Computed values

Experiment gives unstrained Ta2O5 (Pmmm) a volume of 12.73 Å³/atom (diffraction). Within SevenNet-0 (machine-learned potential), Ta$_2$O$_5$ in Pmmn (-1% axial strain in the [001] direction) is found to have a cell volume per atom of 14.0 Å3/atom. As measured, Si3N4 (P63/m) has a volume of 10.39 Å³/atom (200 K, diffraction). γ-Si$_3$N$_4$ was studied in LDA, where its cell volume per atom equals 8.2 Å3/atom. Experiment gives Cd3P2 (Pn-3m) a volume of 22.25 Å³/atom (diffraction). Cd$_3$P$_2$ in Pn-3m was studied in PBEsol, where its cell volume per atom equals 23.2 Å3/atom. Within PBEsol, Mg$_4$GeSiO$_8$ in P3m1 (-1.6% axial strain in the [0001] direction) is found to have a cell volume per atom of 10.7 Å3/atom. TiNi$_4$Al in F-43m was studied in PBEsol, where its cell volume per atom equals 11.8 Å3/atom. Within PBEsol, LiFeS$_2$O$_8$ in C2/m is found to have a cell volume per atom of 11.5 Å3/atom. Experimentally, unstrained MoAl5 (P6322) has a volume of 15.43 Å³/atom (diffraction). Within PET-OMat-S (machine-learned potential), MoAl$_5$ in P6$_3$22 (-2% axial strain in the [0001] direction) is found to have a cell volume per atom of 15.2 Å3/atom. Measurements on HfO2 (P21/c) find a volume of 11.53 Å³/atom (diffraction). Within LDA, HfO2 in P42/nmc is found to have a cell volume per atom of 10.5 Å3/atom. HfZrTi$_2$Si$_4$ in Pm (+2.4% biaxial strain parallel to (001)) was studied in PBEsol, where its cell volume per atom equals 16.3 Å3/atom. Within PBE+D3(BJ), HfSSe in C2/m (remark: doubtful) is found to have a cell volume per atom of 23.0 Å3/atom. Ni$_3$PdGe$_4$ in Pm was studied in SevenNet-0 (machine-learned potential), where its cell volume per atom equals 14.4 Å3/atom. CsTlF2 in P4/mmm was studied in PBEsol, where its cell volume per atom equals 23.8 Å3/atom. Pd$_4$Ni$_2$Si$_3$ in Amm2 was studied in PBEsol, where its cell volume per atom equals 12.9 Å3/atom. Within PET-MAD-S 1.6+D3(BJ) (machine-learned potential), Cd$_2$Mg$_2$S$_3$Se in Pmm2 is found to have a cell volume per atom of 24.4 Å3/atom. Mn$_2$SSe in P3m1 (+1.6% biaxial strain parallel to (10-10)) was studied in PET-OMat-S (machine-learned potential) (remark: not the ground state), where its cell volume per atom equals 24.6 Å3/atom. In experiments on YAlO3 (P63/mmc), the volume is 12.34 Å³/atom (diffraction). YAlO3 in P3m1 was studied in PBEsol, where its cell volume per atom equals 11.9 Å3/atom. Experimentally, unstrained Cs6OCl4 (R-3c) has a volume of 38.18 Å³/atom (diffraction). Cs$_6$OCl$_4$ in R-3c (+0.8% axial strain in the [11-20] direction) was studied in PBEsol, where its cell volume per atom equals 37.5 Å3/atom. KCuMoN2 in P-4m2 (-1% uniaxial strain along [100]) was studied in PBE, where its cell volume per atom equals 16.7 Å3/atom. Within PET-OMAD-S+D3(BJ) (machine-learned potential), In$_2$Al$_3$As$_5$ in R3m is found to have a cell volume per atom of 24.2 Å3/atom. Sn$_5$SSe$_2$Te$_2$ in Cm was studied in PET-OMat-S (machine-learned potential), where its cell volume per atom equals 29.5 Å3/atom. Within LDA, Ti$_2$SeS in Pmm2 (+3.6% biaxial strain parallel to (010)) is found to have a cell volume per atom of 15.8 Å3/atom. Measurements on InP (F-43m) find a volume of 25.03 Å³/atom (diffraction). Within PET-OMAD-S (machine-learned potential), wurtzite InP in P63mc is found to have a cell volume per atom of 25.4 Å3/atom. Within PBE, Ca$_3$SiGe$_5$ in R3 (-2.4% biaxial strain parallel to (0001)) is found to have a cell volume per atom of 22.8 Å3/atom. SnSi$_3$O$_8$ in C2 (+3% axial strain in the [010] direction) was studied in PBEsol, where its cell volume per atom equals 16.1 Å3/atom.